First-principles data

PBE predicts that Ca2Se (space group R-3m, rhombohedral) has an energy of formation of -1.29 eV/atom.
r²SCAN+rVV10 predicts that K2PtSe2 (space group Immm, orthorhombic) has an energy of formation of -1.06 eV/atom.
r²SCAN+rVV10 gives tungsten hexaiodide (WI6) (space group R-3, rhombohedral) an energy of formation of -0.10 eV/atom.
r²SCAN+rVV10 predicts that NaCaSb (space group P4/nmm) has an energy of formation of -0.82 eV/atom.
r²SCAN+rVV10 predicts that CaHg2TiCl6 (space group Fm-3m, cubic) has an energy of formation of -1.65 eV/atom.
r2SCAN gives Ti5Re2Zn (space group P4/mmm, tetragonal) an energy of formation of -0.31 eV/atom.
r²SCAN+rVV10 gives RbAgClF2 (space group I4/mcm, tetragonal) an energy of formation of -1.80 eV/atom.
HSE06 gives KSi2N3 (space group P21/c, monoclinic) an energy of formation of -0.88 eV/atom.
r2SCAN gives aluminum antimonate (AlSbO4) (space group I41md, tetragonal) an energy of formation of -2.31 eV/atom.
r2SCAN predicts that IrBeSi (space group P4/nmm, tetragonal) has an energy of formation of -0.45 eV/atom.
r²SCAN+rVV10 predicts that SnTa2Se4 (space group R-3m, rhombohedral) has an energy of formation of -0.80 eV/atom.
r²SCAN+rVV10 predicts that ThAgSnH (space group P3m1) has an energy of formation of -0.44 eV/atom.
r²SCAN+D4 gives CNCl (space group Pmmn) an energy of formation of 0.32 eV/atom.
r2SCAN predicts that Zr2BeSi3 (space group P-6m2, hexagonal) has an energy of formation of -0.49 eV/atom.
r2SCAN predicts that MgNi2O4 (space group P2/m, monoclinic) has an energy of formation of -1.63 eV/atom.
r²SCAN+rVV10 predicts that BiSbCl4 (space group P1) has an energy of formation of -0.96 eV/atom.
r2SCAN predicts that RbClO2 (space group Cmcm, orthorhombic) has an energy of formation of -0.77 eV/atom.
r2SCAN gives ScBeB (space group P63/mmc, hexagonal) an energy of formation of -0.40 eV/atom.
r2SCAN gives TmPt4Al (space group P4/mmm, tetragonal) (without spin polarization) an energy of formation of -1.19 eV/atom.
vdW-DF3-opt2 predicts that Pb3MgTe2I4 (space group P-3m1, trigonal) has an energy of formation of -0.64 eV/atom.
r²SCAN+rVV10 predicts that AsSeI (space group P212121, orthorhombic) has an energy of formation of -0.18 eV/atom.
PBE gives BaPdSn (space group P213) an energy of formation of -0.74 eV/atom.
r²SCAN+rVV10 gives CeTiO4 (space group P4/nbm) an energy of formation of -3.52 eV/atom.
r2SCAN predicts that BiAlWO6 (space group P3, trigonal) has an energy of formation of -2.33 eV/atom.
r²SCAN+rVV10 predicts that MoO3 (space group P21) has an energy of formation of -2.08 eV/atom. Experimentally, MoO3 (orthorhombic MoO3 type, Pnma) has a formation enthalpy of -180.3 kcal/mol (298 K).
r2SCAN gives BaSr2Cu6Al3 (space group P-3m1, trigonal) an energy of formation of -0.25 eV/atom.
r2SCAN predicts that Rb2AgYF6 (space group I4/m) has an energy of formation of -3.19 eV/atom.
r²SCAN+rVV10 gives orthorhombic barium fluoride (space group Pnma, orthorhombic) an energy of formation of -4.22 eV/atom. Experimentally, BaF2 (Fm-3m) has a formation enthalpy of -1207.1 kJ/mol (298 K).
r²SCAN+rVV10 gives Hg2S2O7 (space group C2/c, monoclinic) an energy of formation of -1.13 eV/atom.
r²SCAN+rVV10 gives KLiBe2F6 (space group P-1, triclinic) an energy of formation of -3.34 eV/atom.
r2SCAN predicts that NaScTe2 (space group I41/amd) has an energy of formation of -1.33 eV/atom.
r²SCAN+rVV10 gives L12 YPt3 (space group Pm-3m, cubic) an energy of formation of -1.05 eV/atom. As measured, it has a formation enthalpy of -348 kJ/mol (give or take 0.021, by direct synthesis calorimetry).